Computed values

- CuMgZnTe3(001) surface in C2/m: r²SCAN+rVV10 E_vac − E_F 6.51 eV
- CoIr2 in R-3m: r²SCAN (remark: the magnetic order is undecided) maximum local magnetic moment 2.07 μB, saturation magnetization 0.63 T, absolute value of the spin polarization at E_F 8 %, E(lowest non-FM order) − E(FM) 1 meV per magnetic atom
- YPdCu4 in F-43m: r²SCAN magnetic moment per atom 0.00 μB per atom
- LiB28N28 in P-1: r²SCAN+D4 bulk modulus K 147 GPa
- Y3NiTe2 in C2/m: RPBE RPBE adsorption energy of N -1.75 eV
- LaNbO4 (lanthanum niobate) in I41/a: an estimate of Ce³⁺'s light (PBEsol ΔSCF and a learned potential's force constants, scaled to measurement) estimated Ce³⁺ 5d–4f photoluminescence (PL) energy 3.02 eV
- Hf2Ti19Al39 in Pmmm: r²SCAN magnetic moment per atom 0.02 μB per atom
- Hf5As4(01-14) surface in P-3m1: r²SCAN specific surface energy 1.20 J m-2
- Y2ScN3 in P-3m1: r²SCANh atomic volume 13.5 Å³ per atom
- Al2CS in P-4m2: HSE calculated E_gap 1.18 eV
- AuInS2 in R-3m: r²SCAN bulk modulus K 69 GPa
- CsIn4As3Se2 in P42/mmc: G0W0 with spin-orbit coupling calculated E_gap 1.03 eV
- Zr3GeO7 in C2/c: r²SCAN magnetic moment per atom 0.00 μB per atom
- TaMnIr2 in P4/mmm: r²SCAN G-modulus 95 GPa, elastic modulus 247 GPa
- MgZnO2 in I41/amd: r²SCAN+rVV10 ρ_calc 5.35 g/cm3, signed distance to the hull of all other phases (positive above) 34 meV atom⁻¹, energy of cohesion 4.61 eV/atom
- NiCu4Zn(131) surface in Cmmm: RPBE (remark: relaxed again to a volume 8% larger than its try's) RPBE adsorption energy of H -0.38 eV
- Ni2RuWRe2O11F in P-1: r²SCAN atomic volume 10.6 Å³ per atom
- GaTh2GeTe2 in Immm: r²SCAN G-modulus 42 GPa, elastic modulus 107 GPa
- BaCdO2 in P3221: r²SCAN G-modulus 18 GPa, elastic modulus 50 GPa
- MgPt4In in I4/mmm: GGA-PBEsol bulk modulus K 194 GPa
- TlO(OH) in P21/c, (010) surface plane: r²SCAN+rVV10 specific surface energy 0.72 J m-2
- Nb4MnAlSi2 in I4/mcm: r²SCAN bulk modulus K 175 GPa
- ScTi2Ru4Bi(211) surface in I4/mmm: GGA-PBEsol specific surface energy 2.09 J m-2
- Rh3PdIn4 in I4/mmm: r²SCAN magnetic moment per atom 0.00 μB per atom